Within HSE06 hybrid DFT, CuInSe2 (space group P-4m2) is found to have a calculated direct band gap of 0.68 eV and a calculated E<sub>g</sub> (with SOC) of 0.60 eV. In experiments on CuInSe2 (I-42d), the band gap is 1.04 eV (298 K). In experiments on CuInSe2 (chalcopyrite, I-42d), the band gap is 1.04 eV (300 K).
Within r2SCAN meta-GGA, Y<sub>2</sub>ZrO<sub>5</sub> (space group P2<sub>1</sub>/c) is found to have a B<sub>0</sub> of 146 GPa.
Within HSE06 hybrid DFT, CaSb<sub>2</sub>O<sub>6</sub> (space group P4<sub>2</sub>/mnm) is found to have a calculated direct band gap of 2.74 eV, a density of 5.67 g/cm³ and a decomposition energy (negative if stable) of 121 meV per atom.
Within r2SCAN meta-GGA, the (010) surface of ScIrAl (space group Pnma) is found to have an E<sub>surf</sub> of 1.8 J m-2.
Hg<sub>3</sub>BeSe<sub>4</sub> (space group I-42m) was studied in HSE06 hybrid DFT, where its HSE06 hole complexity factor equals 0.7, its smallest principal hole effective mass (HSE06) equals 0.56 m_0, its m<sub>h</sub>* in the heaviest direction (HSE06) equals 0.69 m_0, its smallest HSE06 direct gap between the top two valence bands near the band edge equals 0.08 eV, its assured N<sub>v</sub>*K* for holes (HSE06) equals 0.7 and its assured DOS mass m<sub>d</sub>* for holes from HSE06 equals 0.46 m_0.
BiOS (space group I4/mmm) was studied in HSE06 with spin-orbit coupling, where its offset of the lowest direct bandgap above the fundamental bandgap (HSE06 hybrid functional with spin–orbit interaction) equals 0.62 eV and its spin–orbit lowering of the HSE06 gap E<sub>g</sub> equals 0.16 eV.
Within r2SCANh, TlGaTe<sub>2</sub> (space group I4/mcm) is found to have a calculated direct band gap of 1.27 eV, a calculated E<sub>g</sub> (with SOC) of 1.05 eV, a density of 6.93 g/cm³ and a decomposition energy (negative if stable) of -76 meV per atom. In experiments on it, the band gap is 1.2 eV (indirect).
Within r2SCAN meta-GGA, Ti<sub>2</sub>TcOs (space group Fm-3m) is found to have a density of 10.86 g/cm³, a decomposition energy (negative if stable) of -14 meV per atom, a cohesive energy E<sub>c</sub> of 6.64 eV per atom and a Fermi-level density of states of 0.77 per eV per atom.
Within r2SCAN meta-GGA, Sc<sub>3</sub>FeGe<sub>3</sub> (space group C2/m) is found to have a mean atomic volume of 18 Å³/atom.
YHf<sub>2</sub>B<sub>6</sub> (space group P6/mmm) was studied in r2SCAN meta-GGA, where its shear modulus of elasticity equals 225 GPa and its Young modulus equals 506 GPa.
Ti16MnC8As7 (space group P-6m2) (no spin) was studied in r2SCAN meta-GGA, where its mean atomic volume equals 13 Å³/atom.
Within G0W0@r2SCAN, KLiBi<sub>2</sub>S<sub>4</sub> (space group R-3m) is found to have a calculated G₀W₀ quasiparticle band gap of 2.34 eV.
α-NaVO<sub>3</sub> was studied in r2SCAN+U, where its mean atomic volume equals 14 Å³/atom. As measured, NaVO3 (Cc) has a volume of 13.74 Å³/atom (diffraction).
Within r2SCAN meta-GGA, the (10-12) surface plane of Mg<sub>3</sub>Au<sub>2</sub>Zn (space group P-3m1) is found to have a work function of 4.0 eV.
The (10-10) surface plane of Zr<sub>2</sub>Se (space group P6<sub>3</sub>/mmc) was studied in r2SCAN meta-GGA, where its E<sub>surf</sub> equals 1.5 J m-2.
SrGa<sub>3</sub>Ge (space group I4mm) was studied in r2SCAN+rVV10, where its enthalpy of formation equals -0.4 eV per atom.
Within r2SCAN+rVV10, Mg2CdZnTe4 (space group I-42m) is found to have an enthalpy of formation of -0.8 eV per atom.
Within r2SCAN meta-GGA, Ga<sub>7</sub>AlP<sub>8</sub> (space group F-43m) is found to have a shear modulus of elasticity of 57 GPa and a Young modulus of 140 GPa.
Mg<sub>5</sub>Ga<sub>7</sub>O<sub>15</sub>(OH) (space group P1) (no spin) was studied in r2SCAN meta-GGA, where its density equals 4.96 g/cm³ and its cohesive energy E<sub>c</sub> equals 4.94 eV per atom.
ZnGaPS (space group R3m) was studied in r2SCAN+rVV10, where its enthalpy of formation equals -0.7 eV per atom.
Within r2SCANh, Cu<sub>24</sub>Ta<sub>7</sub>PSe<sub>32</sub> (space group P-43m) is found to have an enthalpy of formation of -0.6 eV per atom.
MnSc2O4 (space group Fd-3m) was studied in r2SCAN meta-GGA, where its shear modulus of elasticity equals 68 GPa and its Young modulus equals 179 GPa.
Within r2SCAN meta-GGA, Zr<sub>7</sub>ReO<sub>16</sub> (space group P1) is found to have an enthalpy of formation of -3.4 eV per atom.
Within r2SCAN meta-GGA, the (101) surface of Ti4C3 (space group C2/m) is found to have an E<sub>surf</sub> of 2.1 J m-2.